| formula | symmetry | case | functional | calculated band gap Eg [eV] | observed |
|---|---|---|---|---|---|
| NbPb₂InO₆ | P4/mmm, No. 123 | - | GGA-PBE | 0.96 | - |
| AlIn₃O₆ | R3, No. 146 | - | HSE06@PBE | 3.06 | - |
| Ta₂Hf₃S₂Se₈ | Cm, No. 8 | - | GGA-PBE | 0.00 | - |
| MoSSe | P6̄m2, No. 187 | shear strain of +4.5% between the [11̄00] and [0001] directions | GW (G0W0@PBE) | 1.10 | MoSSe (P3m1): band gap = 1.96 eV (film, 1 layer, 13 K, scanning tunnelling spectroscopy) |
| VTa₃Se₁₆I₂ | F222, No. 22 | - | GGA-PBEsol | 0.26 | - |
| Ga3Al3NP5 | Pmm2 | - | HSE06@PBE | 1.87 | - |
| Ti₃Sr₂BaO₉ | P3̄m1, No. 164 | ε_biax = +1% in the (0001) plane, all other strains zero | r²SCAN | 2.15 | - |
| LaBi2O4Cl | P4/mmm | - | BLYP | 1.36 | LaBi2O4Cl (P21/c): band gap = 2.79 eV (powder, optical absorption edge) |
| TiSiC2 | Cm | at 3 GPa | HSE06+D3(BJ) | 1.69 | - |
| BaPbSn2O6 | Amm2 | - | HSE06@PBE | 2.65 | - |
| NbGaLu₄O₁₀ | Cc, No. 9 | - | HSE | 5.00 | - |
| PbGe5C2 | P3m1 | at 1.5 GPa | revPBE | 0.00 | - |